DFT results

| Formula | Symmetry | System | experiment | Method | Remark | Result |
|---|---|---|---|---|---|---|
| TaWS2Se2 | - | 2D sheet | - | GGA-PBE | doubtful: it includes the strain energy of another functional's geometry | formation enthalpy -0.79 eV/atom |
| theta-Ga2Cu | - | - | - | PET-OMat-S (machine-learned potential) | - | elastic stiffness c44 19.05 GPa; Poisson's ratio (Voigt–Reuss–Hill average) 0.383; aggregate compressional wave velocity V_P 3.830 km s⁻¹; polycrystalline transverse sound velocity 1.670 km s⁻¹; Debye temperature derived from elastic moduli 218.2 K |
| tetragonal Sr2AlTaO6 (strontium aluminum tantalate) | P4/mmm | - | - | r²SCAN | - | V/N 12.1 Å^3/atom |
| MgAu3 | P63/mmc | - | MgAu3 (Cmcm): volume 16.92 Å³/atom (diffraction) | GGA-PBE | - | V/N 17.8 Å^3/atom |
| Ta2NbVO10 | Pm | - | - | r²SCAN | - | shortest V–X distance (X in the first shell) 1.602 Å; maximum distance from V to its first-shell neighbors 2.038 Å |
| RuBr3 (ruthenium(III) bromide) | - | 2D sheet | - | GGA-PBEsol | - | lowest Γ-point phonon frequency excluding acoustic modes (imaginary reported as negative) 64.41 1/cm |
| monoclinic InGaAlP3 | Cm | - | - | r²SCAN | doubtful | m_e* 0.36 m_e |
| RbIn3Se2 | P-3m1 | on the lattice of RbAu3Se2 | - | PET-OMAD-S (machine-learned potential) | - | lowest Γ-point phonon frequency excluding acoustic modes (imaginary reported as negative) -81.64 1/cm |
| hexagonal cadmium telluride | - | biaxially strained by -3% in the (0001) plane | CdTe (P63mc): band gap 1.47 eV (film, UV-Vis absorption) | r²SCAN | - | calculated VBM–CBM gap 1.06 eV |
| epsilon-TiH2 | I4/mmm | -0.8% biaxial strain in the (001) plane | - | r²SCAN | without LO-TO splitting | top zone-centre optical mode 1402 1/cm |
| tetragonal AsF5 (arsenic pentafluoride) | I4/m | biaxially strained by +1% in the (001) plane | - | rev-vdW-DF2 | - | calculated VBM–CBM gap 3.38 eV |
| rhombohedral ordered GaTe0.5Se0.5 | R3m | biaxially strained by -1.5% in the (0001) plane | - | r2SCAN+rVV10 | - | V/N 26.9 Å^3/atom |